Ag2S [P212121] by G0W0@r2SCAN (remark: a lower bound) -> lifetime of electrons at 2 eV by G0W0 32.9 fs, inelastic mean free path of electrons at 2 eV by G0W0 15.4 nm
Ca4InGe4 [C2/c] by Meep, on r2SCAN -> wire-grid extinction ratio at 193 nm 12.5 dB, wire-grid transmittance at 193 nm 26 %
Sr4Bi2O (strontium bismuth oxide) [I4mm, no. 107] by a switching path (energies and Berry phases in r2SCAN) -> ideal switching field 0.8 MV/cm
rock-salt GaTe [Fm-3m] by the Boltzmann equation for a metal (on r2SCAN's electron-phonon coupling, with PBEsol's spin-orbit correction) -> mean free path of electrons at 300 K in r2SCAN, with any correction for spin-orbit coupling 6.4 nm, phonon-limited resistivity at 300 K in r2SCAN, with any correction for spin-orbit coupling 17.13 μΩ cm, resistivity at 300 K of a square wire 8 nm wide in r2SCAN, with any correction for spin-orbit coupling 25.2 μΩ cm, Drude lifetime of the electrons at 300 K in r2SCAN, with any correction for spin-orbit coupling 5.0 fs, ratio of the highest to the lowest resistivity by direction 1.00, phonon-limited resistivity at 300 K along the best direction 17.13 μΩ cm
LiCaSb (lithium calcium antimonide) [Pnma, no. 62] by HSE06 hybrid DFT -> calculated least direct gap 1.22 eV
Sc2TiN3 (scandium titanium nitride) [Immm, no. 71], spin-orbit: if heavy by r2SCAN meta-GGA -> resistivity at 300 K of a square wire 8 nm wide in r2SCAN, with any correction for spin-orbit coupling 27.4 μΩ cm
tungstenite (S2W) [P6_3/mmc, no. 194] by r2SCAN+rVV10 -> volume 18 Å³ per atom [experiment: volume = 17.68 Å³/atom (diffraction)]
As3S4Y8 [C2/m, no. 12] by linear response in r2SCAN -> electron-phonon coupling λ 0.29
CuPt-ordered AlAs2Ga by derived from AMSET without the carriers' screening of phonons (r2SCAN's bands fitted to HSE06's, with spin-orbit coupling), and from the phonons' Boltzmann equation (r2SCAN) -> peak figure of merit with holes at 600 K for the lattice scaled from 300 K 0.085
SrTeO3 [P21/c] by Boltzmann equation in the hybrid HSE06 -> share of the lattice thermal conductivity that is tunnelling between modes in HSE06 at 300 K 18.85 %, ratio of the best direction's lattice thermal conductivity to the worst's at 300 K by the Boltzmann equation in HSE06 1.51, lattice thermal conductivity in its worst direction at 300 K by the Boltzmann equation in HSE06 1.21 W/(m K), mean width of the phonons, as a share of their frequency, in HSE06 at 300 K 3.9 %, mean lattice thermal conductivity at 300 K by the Boltzmann equation in HSE06 1.58 W/(m K)
Ho2Rh5B4 (holmium rhodium boride) [Fmmm, no. 69] by r2SCAN+rVV10 -> volume 13 Å³ per atom
BaGe2O5 [Cmce, no. 64] by HSE06 hybrid DFT (remark: without LO-TO splitting) -> highest zone-center phonon frequency 907 cm⁻¹
InP [F-43m], temperature: 300 by Boltzmann equation in PET-MAD, on a structure that the potential relaxed and DFT didn't -> share of the lattice thermal conductivity that is tunnelling between modes at 300 K by the Boltzmann equation in a learned potential 0.79 %, share of the heat-carrying phonons' scattering that is by four-phonon collisions at 300 K by the Boltzmann equation in a learned potential 32.8 %, free path beyond which half of the heat is carried at 300 K by the Boltzmann equation in a learned potential 563.2 nm, lattice thermal conductivity along a at 300 K by the Boltzmann equation in a learned potential 67.03 W/(m K), lattice thermal conductivity along b at 300 K by the Boltzmann equation in a learned potential 67.03 W/(m K), lattice thermal conductivity along c at 300 K by the Boltzmann equation in a learned potential 67.03 W/(m K) [experiment: thermal conductivity = 0.7 W/(cm K) (zincblende, 300 K), thermal conductivity = 70 W/(m K) (zincblende, 298 K)]
GaAlN2 (gallium aluminum nitride) [Pmc2_1, no. 26] by HSE06 hybrid DFT -> net magnetic moment 0.0 μB per atom
Y-Ni-In-Sn compound Y2NiIn2Sn4 [Cmmm, no. 65], (010)-oriented surface, no spin by r2SCAN meta-GGA -> surface energy 0.8 J/m²
MgS [F-43m], temperature: 300, mass of: S, mass: 79.0 by Boltzmann equation in r2SCAN+rVV10, with S's mass set to 79 -> share of the lattice thermal conductivity that is tunnelling between modes at 300 K by the Boltzmann equation in r2SCAN, with one element's mass changed 0.38 %, share of the heat-carrying phonons' scattering that is by four-phonon collisions at 300 K by the Boltzmann equation in r2SCAN, with one element's mass changed 14.8 %, free path beyond which half of the heat is carried at 300 K by the Boltzmann equation in r2SCAN, with one element's mass changed 89.6 nm, lattice thermal conductivity along a at 300 K by the Boltzmann equation in r2SCAN, with one element's mass changed 36.18 W/(m K), lattice thermal conductivity along b at 300 K by the Boltzmann equation in r2SCAN, with one element's mass changed 36.18 W/(m K), lattice thermal conductivity along c at 300 K by the Boltzmann equation in r2SCAN, with one element's mass changed 36.18 W/(m K)
Cs4MgCl6 (cesium magnesium chloride) [R-3c, no. 167] by HSE06 hybrid DFT -> calculated band gap 6.1 eV
Y2Se (yttrium selenide) [Cmcm, no. 63] by r2SCAN meta-GGA -> formation energy -1.3 eV per atom
wurtz-stannite CdGeLi2O4 by r2SCAN meta-GGA -> lattice thermal conductivity in its best direction at 300 K by the Boltzmann equation in r2SCAN 10.33 W/(m K)
Ti3Pd4 [R-3], gap: HSE06, wavelength: 365, period: 100, width: 30, height: 200 by r2SCAN, with independent particles -> film's refractive index n at 365 nm 3.43, film's extinction coefficient k at 365 nm 2.66
cobalt ludwigite (BCo3O5) by Meep, on r2SCAN+U with the gap of HSE06 -> wire-grid extinction ratio at 365 nm 3.8 dB, wire-grid transmittance at 365 nm 89 %
Bi2TeSe2 [Pnma] by r2SCAN+rVV10 -> volume 32 Å³ per atom [experiment: Bi2TeSe2 (R-3m): volume = 29.43 Å³/atom (diffraction)]
Cs4P2Se9 [C2/c, no. 15] by r2SCAN meta-GGA -> shear modulus 6 GPa, Young's modulus 15 GPa
Sr-Pt-Ga compound Sr2PtGa [R3m, no. 160] by Ziman's formula (on r2SCAN's electron-phonon coupling, with PBEsol's spin-orbit correction) -> rise of the phonon-limited resistivity with temperature at 300 K in r2SCAN, with any correction for spin-orbit coupling 0.344 % per K